Computed values

Crystal & Space group & Case & Functional & Result & measured \\
\hline
LiBa4Ag3 & Pmm2 & - & r2SCAN+rVV10 & rigidity modulus 9 GPa; tensile modulus 24 GPa & - \\
stannite-type CuZn$_2$InSe$_4$ & - & - & HSE06 & heat of formation -0.7 eV/atom & - \\
ScGe2 & Cmcm & - & the RPA on the rivals' mixture (on r2SCAN's orbitals) & ΔE$_{RPA}$ relative to the competing phase mixture 26 meV atom⁻¹ & - \\
YCo$_2$Si$_2$ & I4/mmm & - & r²SCAN & frequency increase Δω of the highest Raman mode on a linear contraction of 1% 27.1 1/cm & - \\
Ba$_3$SrMo$_4$O$_{16}$ & P$\bar{4}$ & - & r2SCAN+U & rigidity modulus 28 GPa; tensile modulus 73 GPa & - \\
Ba4Au3Ga & Pmm2 & - & r2SCAN+rVV10 & mass per unit volume 7.55 g cm⁻³; energy above the convex hull of competing phases 41 meV atom⁻¹; cohesive energy (E$_{coh}$) 3.57 eV/atom; N(E$_F$) 0.61 per eV per atom & - \\
LiRhS$_2$ & R$\bar{3}$m & - & r²SCAN & atomic volume 16 Å³ per atom & - \\
Fe2Co3Ga & P-3m1 & - & r²SCAN & rigidity modulus 112 GPa; tensile modulus 284 GPa & - \\
Sr$_2$Zn$_5$Si$_3$ & P4mm & - & r²SCAN & smallest principal plasma frequency 2.12 eV; plasma frequency maximized over polarization directions 4.70 eV; Drude plasma frequency for E ∥ a 4.70 eV; plasma frequency ω$_p$ along b 4.70 eV; ω$_p$,c 2.12 eV; rms group velocity of electrons at the Fermi energy 6.92 10⁵ m/s & - \\
Mg2Ga2Se4S & P-3m1 & - & full matrix elements in PBEsol, on HSE06's bands & μ$_p$ (full-matrix-element calculation) 23 cm2/V·s & - \\
Ti3Ta2C4 & C2/m & (001) surface & r²SCAN & work function Φ 3.8 eV & - \\
rocksalt InTe & - & spin-orbit: if heavy & Ziman's formula (on r2SCAN's electron-phonon coupling, with PBEsol's spin-orbit correction) & temperature coefficient of the phonon-limited resistivity at 300 K (r2SCAN, with any spin-orbit correction) 0.340 % per K & - \\
L21 Ru$_2$FeSn & - & - & r²SCAN & net spin moment 1.1 μB/atom & saturation moment per atom = 0.825 μB (Heusler, 77 K, in a field of 7 kOe) \\
YbBr2 & Pnnm & - & r²SCAN & rigidity modulus 12 GPa; tensile modulus 31 GPa & - \\
Li3BiS3 & R-3 & - & r²SCAN & net spin moment 0.0 μB/atom & - \\
corundum-type V2O3 & R-3c & - & HSE06 & theoretical minimum direct band gap 1.83 eV & V2O3 (C2/c): band gap = 0.6 eV (at an unstated temperature) \\
K2NiF4-type Ca2SiO4 & I4/mmm & - & r2SCAN0 & static dielectric constant κ 14 & - \\
Ga$_2$Se$_5$ & C2/m & - & r²SCAN & theoretical Kane energy at the minimum direct band gap 0.53 eV & - \\
Ag$_2$CdSiSe$_2$S$_2$ & C2 & - & r2SCAN, of the electrons alone, at long wavelengths & refractive index anisotropy (Δn) 0.054; refractive index 2.544 & - \\
wurtzite ZnS & P63mc & - & r²SCAN & mass per unit volume 4.13 g cm⁻³; energy above the convex hull of competing phases -597 meV atom⁻¹; cohesive energy (E$_{coh}$) 3.19 eV/atom & density = 4.09 g/cm³ (wurtzite 2H, X-ray density); ZnS (phase not stated): cohesive energy = 145 kcal/mol (thermochemical cycle) \\
α-BaZn2As2 & Pnma & - & HSE06 & theoretical minimum direct band gap 0.78 eV & - \\
TiV$_2$O$_4$ & Cmmm & temperature: 300 & r2SCAN+U & four-phonon scattering fraction for heat-carrying modes at 300 K from the Boltzmann transport equation with r2SCAN+U 12.0 %; phonon mean free path at 50% cumulative lattice thermal conductivity at 300 K (BTE, r2SCAN+U) 21.6 nm & - \\
Ca$_3$Al$_4$Si$_6$ & P$\bar{3}$m1 & - & anisotropic Eliashberg theory in r2SCAN & superconducting transition temperature from anisotropic Eliashberg theory with the r2SCAN functional 0.9 K & - \\
Nb$_4$CN$_3$ & Pm$\bar{3}$m & - & r²SCAN & bulk modulus B$_0$ 322 GPa & - \\